Simulation summary

compound & space group & system & experiment & theory & remark & result \\
\hline
ordered Sc$_{0.5}$Ga$_{0.25}$Al$_{0.25}$N & I$\bar{4}$, no. 82 & - & - & PBE0 & - & calculated minimum direct band gap 4.925 eV \\
ordered CsK$_{0.5}$Rb$_{0.5}$PtC$_{2}$ & Cm, no. 8 & -2% biaxial strain in the (010) plane & - & SCAN0 & - & calculated minimum direct band gap 2.438 eV \\
InB$_{3}$SbAs$_{3}$ & Pm, no. 6 & - & - & HISS & doubtful & calculated minimum direct band gap 0.915 eV \\
wurtzite AlSb & - & - & AlSb (F-43m): smallest direct gap 2.3 eV & r2SCAN & - & calculated minimum direct band gap 1.401 eV \\
MgCd$_{2}$SeTe$_{2}$ & Cm, no. 8 & - & - & GLLB-SC & - & calculated minimum direct band gap 2.055 eV \\
Sr$_{6}$S$_{5}$Se & C2/m, no. 12 & +2.25% biaxial strain in the (001) plane, other dimensions held & - & DSH & - & calculated minimum direct band gap 4.755 eV \\
Ag2HgGeS4 & I-42m & -3% biaxial strain in the (001) plane, other dimensions held & - & HSE06 & - & calculated minimum direct band gap 1.429 eV; strain-induced change in total energy 17.50 meV/atom; avg. in-plane stress (+ = tension) -4.284 GPa \\
CdSn$_{2}$S$_{2}$Se & P3m1, no. 156 & - & - & HSE12 & - & calculated minimum direct band gap 0.822 eV; harmonic mean of the directional hole effective masses 0.419 m₀ \\
CdMg$_{2}$O$_{3}$ & Cmcm, no. 63 & on the lattice of Mg2ZnO3 & - & N12-SX & - & calculated minimum direct band gap 5.446 eV \\
ordered Sn$_{0.5}$Ge$_{0.5}$S$_{0.5}$Se$_{0.5}$ & R3m, no. 160 & at 1 GPa & - & SCAN+rVV10 & - & calculated minimum direct band gap 0.310 eV \\
ordered Mg$_{0.75}$Cd$_{0.25}$O & Pmmm, no. 47 & +0.75% uniaxial strain along [100] & - & HSE06 & - & calculated minimum direct band gap 4.405 eV; strain-induced change in total energy 0.464 meV/atom; tension-positive uniaxial stress 1.899 GPa \\
stannite SnCdCu$_{2}$Se$_{4}$ & - & +1.5% uniaxial strain along [001] & unstrained SnCdCu2Se4 (I-42m): band gap 0.89 eV & HSE06 & - & calculated minimum direct band gap 0.725 eV; strain-induced change in total energy 0.743 meV/atom; tension-positive uniaxial stress 0.520 GPa \\
Cs2AgGaCl6 & Fm-3m & - & - & r2SCAN & - & calculated minimum direct band gap 1.471 eV \\
rock-salt SrO & Fm-3m & +2.4% biaxial strain in the (110) plane & unstrained SrO (NaCl type, Fm-3m): smallest direct gap 5.79 eV (single crystal, 2 K, direct gap at X point) & WC & - & calculated minimum direct band gap 3.257 eV \\
Li$_{2}$GeSe$_{3}$ & Imm2, no. 44 & -1% biaxial strain in the (001) plane & - & HSE06 & - & calculated minimum direct band gap 1.618 eV; strain-induced change in total energy 0.755 meV/atom; avg. in-plane stress (+ = tension) -0.519 GPa \\
SrBa$_{2}$NAs & P4/mmm, no. 123 & - & - & HSE06 & - & calculated minimum direct band gap 0.386 eV; harmonic mean of the directional hole effective masses 0.348 m₀ \\